DFT results

## wurtzite AlN (P63mc, #186), -0.75% uniaxial deformation along [11-20]
PBE results
calculated band gap: 4.1 eV
measured: unstrained AlN (2H, P63mc): band gap 6.2 eV (direct)

## CaHfO2S (P4/mmm), at 9 GPa
SevenNet-l3i5 (machine-learned potential) results
remark: without LO-TO splitting
highest zone-center phonon: 567 cm⁻¹

## ScInO3 (R32), -4.5% biaxial strain in the (0001) plane
PBE results
energy relative to the unstrained cell: 53.00 meV/atom
mean in-plane stress, positive in tension: -15.32 GPa

## SnGe5 (P3m1, #156), 6 GPa
LDA results
density of states within about 0.2 eV of the Fermi level: 0.051 states/eV per atom

## MoAg (Cmmm), -2% uniaxial strain along [001]
PBEsol results
density of states within about 0.2 eV of the Fermi level: 0.725 states/eV per atom
mean Fermi velocity: 5.629 10⁵ m/s
energy relative to the unstrained cell: 4.126 meV/atom
uniaxial stress, positive in tension: -3.968 GPa

## half-Heusler LuPtBi (F-43m, #216)
PBE results
density of states within about 0.2 eV of the Fermi level: 0.083 states/eV per atom
shear modulus (Hill average): 40.22 GPa
Young's modulus (Hill average): 105.3 GPa
elastic constant C11: 143.5 GPa
elastic constant C12: 66.06 GPa
elastic constant C44: 41.25 GPa

## ordered GeS0.5Se0.5, 2D slab
PBE results
hole mass (harmonic mean over directions): 0.168 m_e

## trigonal Te, -2.25% biaxial strain parallel to (0001)
rVV10 results
volume: 34 Å³ per atom
measured: unstrained Te (P3121): volume 33.94 Å³/atom (diffraction)

## Zr3Ge3N8 (R3, #146), +1% biaxial strain parallel to (0001)
r2SCAN results
electron effective mass: 2.13 electron masses

## Al4Te3 (R-3m, #166)
PBE+D3(BJ) results
formation energy: -0.1 eV per atom

## Na2Se (P63/mmc), at 0.5 GPa
PBE results
elastic constant C33: 30.81 GPa
elastic constant C44: 15.62 GPa
Poisson's ratio (Hill average): 0.368

## Sr2Ta2O7 (Fd-3m, #227)
PBE results
lattice constant a: 10.74 Å
density: 6.966 g/cm³
mean distance to the nearest neighbour: 2.096 Å

## NiFe (C2/m, #12), -1.5% biaxial strain parallel to (100)
PBE results
density of states within about 0.2 eV of the Fermi level: 0.865 states/eV per atom
mean Fermi velocity: 3.023 10⁵ m/s
spin polarisation near the Fermi level: -63.17 %
largest spin moment on one atom: 2.615 μB
energy relative to the unstrained cell: 6.800 meV/atom
mean in-plane stress, positive in tension: -6.296 GPa
measured: unstrained Fe0.5Ni0.5 (alloy, Fm-3m): ordered moment 2.6 μB (for Fe, neutron diffraction and magnetometry)

## B4AlP4As (Imm2, #44)
MACE-MPA-0 (machine-learned potential) results
formation energy: -0.3 eV per atom

## In2Ga2SSe3 (P3m1, #156)
PBE+D3(BJ) results
elastic constant C13: 11.00 GPa
elastic constant C33: 37.51 GPa
elastic constant C44: 8.85 GPa

## HfSiO4 (Cmmm)
HSE06 results
calculated smallest direct gap: 3.609 eV

## ordered Sn0.5Si0.5O2 (Cmmm, #65), under +6.75% shear between [100] and [010]
GW (G0W0 from LDA) results
calculated band gap: 4.3 eV

## ScInAl2N4 (I-4, #82), +2.4% uniaxial deformation along [001]
r2SCAN results
volume: 13 Å³ per atom

## ordered AlSb0.75P0.25 (P-43m, #215)
GLLB-SC results
hole mass (harmonic mean over directions): 0.244 m_e

## TaNbAsP (Pmm2, #25), uniaxially strained by +1.6% along [010], zero transverse strain
r2SCAN results
density of states within about 0.2 eV of the Fermi level: 0.137 states/eV per atom

## Sc2GaAl3N6 (Cm, #8), -1% biaxial strain parallel to (100)
PBE results
volume: 10 Å³ per atom

## GaLuO3 (Cm, #8)
MACE-MPA-0+D3(BJ) (machine-learned potential) results
remark: doubtful: the cells may differ in a second way, such as a distortion that only some of them made, so their differences needn't come from the stated change
shear modulus (Hill average): 78.09 GPa
Young's modulus (Hill average): 203.9 GPa
Poisson's ratio (Hill average): 0.306
longitudinal speed of sound in a polycrystal: 5.714 km/s
transverse speed of sound in a polycrystal: 3.023 km/s
elastic Debye temperature: 447.3 K

## TbV3Ga2 (P-62m, #189)
PBE results
lattice constant a: 9.515 Å
lattice constant c: 4.045 Å

## BaFe2HfO6 (P4/mmm)
HSEsol results
magnetic moment: 1.0 μB per atom